| compound | symmetry | functional | ΔHf [eV atom⁻¹] | experiment |
|---|---|---|---|---|
| orthorhombic Ag2TeO4 | Fddd, no. 70 | GGA-PBE | -0.45 | - |
| tetragonal Rh3Sn | I4/mmm, no. 139 | GGA-PBE | -0.26 | - |
| cubic YIrSi | P2_13, no. 198 | GGA-PBE | -0.98 | - |
| tetragonal Li2WO4 | I-42d, no. 122 | HSE | -2.26 | Li2WO4 (hexagonal, R-3): formation enthalpy -1603.7 kJ/mol (298 K) |
| tetragonal Ca2LaTl | I-4, no. 82 | r2SCAN+rVV10 | -0.31 | - |
| triclinic RbLiHg2Br6 | P1, no. 1 | r2SCAN+rVV10 | -1.06 | - |
| monoclinic Nb2S9 | C2, no. 5 | HSEsol | -0.56 | - |
| monoclinic Co3F8 | C2/m, no. 12 | r2SCAN+U | -2.17 | - |
| tetragonal WPd8 | I4/mmm, no. 139 | GGA-PBE | -0.13 | - |
| hexagonal NaNbS2 | P6_3/mmc, no. 194 | GGA-PBE | -1.25 | - |
| rhombohedral Hf2GeN2S2 | R-3m, no. 166 | GGA-PBE | -1.23 | - |
| ThCr2Si2-type BaCo2As2 | - | GGA-PBE | -0.62 | - |
| hexagonal Ta6OsC3 | P6_3/mmc, no. 194 | GGA-PBE | -0.52 | - |
| monoclinic Zr5TiO2 | C2, no. 5 | r²SCAN | -1.49 | - |
| monoclinic Na2Ti6O13 | C2/m, no. 12 | r²SCAN | -3.16 | formation enthalpy -6320 kJ/mol (powder, 298.15 K, hydrofluoric acid solution calorimetry) |
| tetragonal RbLi4F5 | I-4, no. 82 | r2SCAN0 | -3.09 | - |
| monoclinic Cr2Ti3Nb2O13 | P2/m, no. 10 | r2SCAN+U | -2.86 | - |
| cubic V3Ni2Si | Fd-3m, no. 227 | r2SCAN+rVV10 | -0.36 | - |
| MgPtSi | Pnma | r²SCAN | -0.77 | - |
| monoclinic MoSI | C2/m, no. 12 | r2SCAN+rVV10 | -0.51 | - |
| tetragonal AgGaSe2 | P-4m2, no. 115 | r2SCAN+rVV10 | -0.48 | AgGaSe2 (I-42d): formation enthalpy -239.4 kJ/mol, or -0.6203 eV/atom (298 K, EMF) |
| kyanite (Al2SiO5) | P-1 | r2SCAN0 | -3.29 | formation enthalpy -2593 kJ/mol (kyanite, 298 K, optimised to fit calorimetry and reversal experiments, calorimetry plus phase equilibria) |
| orthorhombic Y2Rh3Si5 | Ibam, no. 72 | r²SCAN | -1.02 | - |
| NpPd2Te | Fm-3m | r2SCAN+rVV10 | -0.61 | - |
| trigonal HfIrGe | P31m, no. 157 | r²SCAN | -0.89 | - |
| tetragonal YNiBN | P4/nmm, no. 129 | GGA-PBE | -1.09 | - |
| tetragonal V3Pd2H3 | I4/mmm, no. 139 | GGA-PBE | -0.17 | - |
| orthorhombic EuRhGa3 | Cmcm, no. 63 | r²SCAN | -0.69 | - |
| monoclinic Fe2TiCl6 | C2/m, no. 12 | r2SCAN+U+rVV10 | -1.44 | - |
| Tl3CoCl5 | P2221 | r2SCAN+U | -1.12 | - |
| trigonal Li2Mo2N3S | P3m1, no. 156 | r2SCAN+rVV10 | -0.83 | - |
| Mg2Ni3F12 | R-3 | r2SCAN+U | -2.61 | - |